Calculated properties

According to PBE+D3(BJ), ordered W₀.₅Mo₀.₅S₀.₇₅Se₁.₂₅ (space group Pm, No. 6) (biaxial ε_∥ = +2.4%, (001) plane) has a cell volume per atom of 19.7 Å³/atom.
At the SevenNet-0 (machine-learned potential) level, Sn3SiO8 (space group Cmmm) (+2% uniaxial strain along [001]) shows a cell volume per atom of 11.4 Å³/atom.
According to DFT-PBE, Bi (space group Pm-3m) (at 10 GPa) has a cell volume per atom of 30.2 Å³/atom. In experiments on Bi (R-3m) at ambient pressure, the volume is 34.99 Å³/atom (4 K, diffraction).
According to optB88-vdW, WAl (space group P4/mmm, No. 123) has a cell volume per atom of 15.5 Å³/atom.
At the DFT (LDA) level, MgS (space group P6₃mc, No. 186) shows a cell volume per atom of 21.8 Å³/atom. In experiments on MgS (Fm-3m), the volume is 17.61 Å³/atom (diffraction).
At the PET-OMat-S (machine-learned potential) level, VW2CN2 (space group Amm2) shows a cell volume per atom of 9.9 Å³/atom.
According to DFT-PBEsol, Zr2SeS (space group Imm2) has a cell volume per atom of 18.4 Å³/atom.
According to SevenNet-0 (machine-learned potential), ordered Hf₀.₅Zr₀.₅NbO₄ (space group P4̄m2, No. 115) has a cell volume per atom of 11.3 Å³/atom.
At the PBE+D3(BJ) level, TaTi₃Se₈ (space group P3̄m1, No. 164) (biaxial ε_∥ = +1.2%, (0001) plane) shows a cell volume per atom of 21.0 Å³/atom.
According to DFT (LDA), SnGeSeTe (space group Pmc21) (-2% biaxial strain in the (100) plane) has a cell volume per atom of 25.4 Å³/atom.
According to r2SCAN+D3(BJ), Li2Nb4O11 (space group C2/m) (at 12 GPa) has a cell volume per atom of 11.3 Å³/atom.
According to PET-OMAD-S (machine-learned potential), HfWSiC (space group Pmmm, No. 47) has a cell volume per atom of 14.1 Å³/atom.